r2SCAN meta-GGA gives CdFeMo2O8 (I-4, No. 82) a maximum local magnetic moment of 3.55 μ_B and a spontaneous magnetization of 0.00 T. r²SCAN+U gives Cr4B6O15 (P2_1, No. 4) (remark: the magnetic order is undecided) a maximum local magnetic moment of 2.39 μ_B and a lowest energy among non-FM spin configurations, referenced to FM of -40 meV per magnetic atom. r²SCAN+U gives cobalt ferrite (Imma, No. 74) a maximum local magnetic moment of 3.96 μ_B, a spontaneous magnetization of 0.47 T and a lowest energy among non-FM spin configurations, referenced to FM of -206 meV per magnetic atom. As measured, CoFe2O4 (spinel, Fd-3m) has a saturation magnetisation of 0.534 T (298 K). r²SCAN+U predicts that RbHgNiF6 (F-43m, No. 216) has a maximum local magnetic moment of 1.32 μ_B, a spontaneous magnetization of 0.08 T, a Fermi-level spin polarization magnitude of 100 % and a lowest energy among non-FM spin configurations, referenced to FM of 62 meV per magnetic atom. GGA-PBEsol predicts that Sc5FeGe2 (I4/mcm) (remark: the magnetic order is undecided) has a maximum local magnetic moment of 0.83 μ_B, a spontaneous magnetization of 0.01 T, a Fermi-level spin polarization magnitude of 7 % and a lowest energy among non-FM spin configurations, referenced to FM of 4 meV per magnetic atom. r2SCAN meta-GGA gives Eu3InO (Pm-3m, No. 221) a maximum local magnetic moment of 6.67 μ_B, a spontaneous magnetization of 0.00 T, a Fermi-level spin polarization magnitude of 0.0 % and a lowest energy among non-FM spin configurations, referenced to FM of -1 meV per magnetic atom. r2SCAN meta-GGA gives TiFe4P12 (Im-3) a maximum local magnetic moment of 0.86 μ_B, a spontaneous magnetization of 0.01 T, a Fermi-level spin polarization magnitude of 89 % and a lowest energy among non-FM spin configurations, referenced to FM of 25 meV per magnetic atom. r²SCAN+U predicts that Na4NiSbO6 (C2, No. 5) (remark: the magnetic order is undecided) has a maximum local magnetic moment of 1.10 μ_B, a spontaneous magnetization of 0.09 T and a lowest energy among non-FM spin configurations, referenced to FM of 0.0 meV per magnetic atom. r²SCAN+rVV10 predicts that Cs5CuN2 (Cmcm, No. 63) has a maximum local magnetic moment of 0.38 μ_B, a spontaneous magnetization of 0.00 T, a Fermi-level spin polarization magnitude of 0.0 % and a lowest energy among non-FM spin configurations, referenced to FM of -10.1 meV per magnetic atom. GGA-PBEsol gives RaCrSe3 (Pnma, No. 62) a maximum local magnetic moment of 2.04 μ_B, a spontaneous magnetization of 0.00 T, a Fermi-level spin polarization magnitude of 0.0 % and a lowest energy among non-FM spin configurations, referenced to FM of -31 meV per magnetic atom. r2SCAN meta-GGA predicts that cubic perovskite AgNiF3 has a maximum local magnetic moment of 1.67 μ_B, a spontaneous magnetization of 0.00 T and a lowest energy among non-FM spin configurations, referenced to FM of -125 meV per magnetic atom. r²SCAN+U predicts that AgCrF3 (C2/c, No. 15) has a maximum local magnetic moment of 3.07 μ_B, a spontaneous magnetization of 0.00 T and a lowest energy among non-FM spin configurations, referenced to FM of -4 meV per magnetic atom. r2SCAN meta-GGA gives BaNiN (Pnma, No. 62) a maximum local magnetic moment of 0.49 μ_B, a spontaneous magnetization of 0.00 T, a Fermi-level spin polarization magnitude of 0.0 % and a lowest energy among non-FM spin configurations, referenced to FM of -23 meV per magnetic atom. r2SCAN meta-GGA predicts that Sr2CoMnO5 (Ima2, No. 46) has a maximum local magnetic moment of 3.10 μ_B, a spontaneous magnetization of 0.00 T and a lowest energy among non-FM spin configurations, referenced to FM of -133 meV per magnetic atom. GGA-PBE gives Mn2Co (I4/mmm, No. 139) a maximum local magnetic moment of 2.32 μ_B, a spontaneous magnetization of 0.00 T, a Fermi-level spin polarization magnitude of 0.0 % and a lowest energy among non-FM spin configurations, referenced to FM of -155 meV per magnetic atom. r²SCAN+U gives LiNiMn2F7 (P-1, No. 2) a maximum local magnetic moment of 4.22 μ_B, a spontaneous magnetization of 0.71 T and a lowest energy among non-FM spin configurations, referenced to FM of -18 meV per magnetic atom. GGA-PBEsol predicts that LiPtCrO4 (Imma, No. 74) has a maximum local magnetic moment of 2.27 μ_B, a spontaneous magnetization of 0.00 T and a lowest energy among non-FM spin configurations, referenced to FM of -52 meV per magnetic atom. r2SCAN meta-GGA predicts that MnAlSiN3 (Cc) has a maximum local magnetic moment of 3.89 μ_B, a spontaneous magnetization of 0.00 T and a lowest energy among non-FM spin configurations, referenced to FM of -141 meV per magnetic atom. GGA-PBE predicts that AgMn2Te4 (Fd-3m, No. 227) has a maximum local magnetic moment of 3.59 μ_B, a spontaneous magnetization of 0.42 T, a Fermi-level spin polarization magnitude of 83 % and a lowest energy among non-FM spin configurations, referenced to FM of 20 meV per magnetic atom. r2SCAN meta-GGA predicts that nickel subsulfide (P2_1/m, No. 11) (remark: the magnetic order is undecided) has a maximum local magnetic moment of 0.73 μ_B, a spontaneous magnetization of 0.00 T, a Fermi-level spin polarization magnitude of 0.0 % and a lowest energy among non-FM spin configurations, referenced to FM of -1 meV per magnetic atom. r2SCAN meta-GGA predicts that NiRhO3 (R3c) has a maximum local magnetic moment of 1.17 μ_B, a spontaneous magnetization of 0.24 T, a Fermi-level spin polarization magnitude of 100 % and a lowest energy among non-FM spin configurations, referenced to FM of 51 meV per magnetic atom. r²SCAN+U gives Mn2V3O8 (R-3, No. 148) (remark: the magnetic order is undecided) a maximum local magnetic moment of 3.98 μ_B. GGA-PBE gives hexagonal cuprous ferrite a maximum local magnetic moment of 3.60 μ_B, a spontaneous magnetization of 0.00 T and a lowest energy among non-FM spin configurations, referenced to FM of -128 meV per magnetic atom. Experiment gives CuFeO2 (delafossite, rhombohedral, R-3m) a saturation moment per atom of 1.25 μB (powder, in a saturating field, 8 K, pulsed-field magnetization). Experiment gives CuFeO2 (R-3m) an ordered moment of 4.4 μB (for Fe, by neutron diffraction). r2SCAN meta-GGA predicts that KCrTe2 (R-3m, No. 166) (remark: the magnetic order is undecided) has a maximum local magnetic moment of 3.26 μ_B, a spontaneous magnetization of 0.29 T and a lowest energy among non-FM spin configurations, referenced to FM of 0.2 meV per magnetic atom.